Computed values

Within r2SCAN+rVV10, Zn4Se3Br2 (I-4m2) is found to have a ΔH_f of -0.89 eV/atom.
orthorhombic CaHfO3 was studied in HSE06, where its ΔH_f equals -3.46 eV/atom. In the lab, it shows a formation enthalpy of -433 kcal/mol (298 K).
Within DD-RSH-CAM with spin-orbit coupling, tetragonal Ba2 Hf1 O4 (I4/mmm, no. 139) is found to have a calculated excess of the smallest direct bandgap over the fundamental bandgap at the DD-RSH-CAM level of 0.13 eV.
monoclinic Ga1 H3 Rb1 (P2_1/c, no. 14) was studied in r2SCAN, where its incompressibility equals 13 GPa.
Within HSE06, corundum-type Mg4Ta2O9 (wavelength: 653) is found to have a HSE06 refractive index at 653 nm of 1.89 and a double refraction at 653 nm calculated from HSE06 hybrid-functional bands of 0.054.
Within RPBE, the orthorhombic Ge1 Si4 Th2 Y1 (010) surface (Amm2, no. 38) is found to have a ΔE_ads of undissociated N2 at the RPBE level of -0.27 eV.
Within HSE06, ZnIn10Al8SiP20 (P1) is found to have a calculated E_g of 2.22 eV.
triclinic ordered LiSr0.5Ca0.5GaN2 (P-1, no. 2) was studied in PBE0, where its total magnetic moment per atom equals 0.00 μB per atom.
Within r2SCAN+rVV10, orthorhombic ordered Ga0.25Al0.75GeAsO6 (Pmm2, no. 25) is found to have a total magnetic moment per atom of 0.00 μB per atom.
KB4CN3 (Cmcm) was studied in r2SCAN, where its total magnetic moment per atom equals 0.00 μB per atom.
A Ca-on-Al substitution (CaAl) in tetragonal ordered In0.5Al0.5P (I-42d, no. 122) was studied in the study of a defect in HSE06 (with r2SCAN's lattice and size correction), where its defect acceptor charge transition level (CTL) relative to E_V from the HSE06 hybrid functional equals 0.43 eV and its HSE06 trap depth of the deepest defect level, relative to the nearest band edge equals 0.43 eV.
tetragonal B1 Fe1 Ga1 Se4 (I-4, no. 82) was studied in r2SCAN, where its total magnetic moment per atom equals 0.00 μB per atom.
CrVO4-type InPO4 was studied in r2SCAN+rVV10, where its ΔH_f equals -2.30 eV/atom.
Within r2SCAN+rVV10, the (102) surface of NdAgCl4 (P4/nbm) (remark: perhaps lowered by a distortion) is found to have a surface energy of 0.40 J/m².
the monoclinic Ge4 Ir1 Pt3 (012) surface (P2_1/m, no. 11) was studied in r2SCAN, where its surface energy equals 1.17 J/m².
Within r2SCAN+rVV10, orthorhombic Cs1 P3 Si9 (Pmmn, no. 59) is found to have a total magnetic moment per atom of 0.00 μB per atom.
CsNaS (P63/mmc) was studied in rev-vdW-DF2, where its ρ equals 3.28 g/cc and its energy above the lowest-energy combination of other phases equals 72 meV/atom.
trigonal K2 Ni2 O7 Si2 (P-31m, no. 162) was studied in r2SCANh, where its calculated E_g equals 4.88 eV.
Within r2SCAN+rVV10, monoclinic Cu1 Nb1 O3 (C2/m, no. 12) is found to have a volume of 13.3 Å³ per atom. In experiments on Cu1 Nb1 O3 (C2/m), the volume is 13.54 Å³/atom (diffraction).
Within r2SCAN, La5Ni2Si3 (Pm) (remark: the magnetic order is undecided) is found to have a maximum local moment m_max of 0.08 μ_B, a J_s of 0.01 T and an absolute value of the spin polarization at E_F of 9 %.
The (111) surface of pyrochlore Lu2Ti2O7 (Fd-3m) was studied in r2SCAN, where its surface energy equals 1.20 J/m².
orthorhombic La10 O21 Zn6 (Fmm2, no. 42) was studied in r2SCAN+U, where its ρ equals 6.78 g/cc.
α-Mn-type Hf5Re24 was studied in r2SCAN, where its shear modulus μ equals 108 GPa and its tensile modulus equals 291 GPa.
tetragonal C3 Nb1 Ta2 (I4/mmm, no. 139) was studied in r2SCAN, where its ΔH_f equals -0.68 eV/atom.
Within HSE06, SrCu2GeSe4 (P3121) is found to have a calculated E_g of 1.63 eV.
Sb20S3F54 (P1) was studied in r2SCAN+rVV10, where its ρ equals 4.71 g/cc, its energy above the lowest-energy combination of other phases equals 20 meV/atom and its cohesive energy E_c equals 3.78 eV/atom.
Within r2SCAN, RhInSn2 (Cmce) is found to have a shear modulus μ of 39 GPa and a tensile modulus of 99 GPa.
Within r2SCAN+rVV10, monoclinic ordered PdTe1.5S0.5 (P2_1, no. 4) is found to have an incompressibility of 41 GPa.
Within r2SCANh, a neutral O monovacancy (VO) in tetragonal Ca1 Co2 O12 Si3 Y2 (I4_1/acd, no. 142) is found to have a vacancy-induced change in total magnetic moment of 0.00 μ_B.
Within r2SCAN, the (100) surface of ZrPtGe (F-43m) is found to have a surface energy of 2.00 J/m².
Within r2SCAN, orthorhombic Ta5 Zn1 (Cmmm, no. 65) is found to have an incompressibility of 191 GPa.
tetragonal O5 Si1 Sr3 (I4/mcm, no. 140) was studied in r2SCAN, where its incompressibility equals 96 GPa.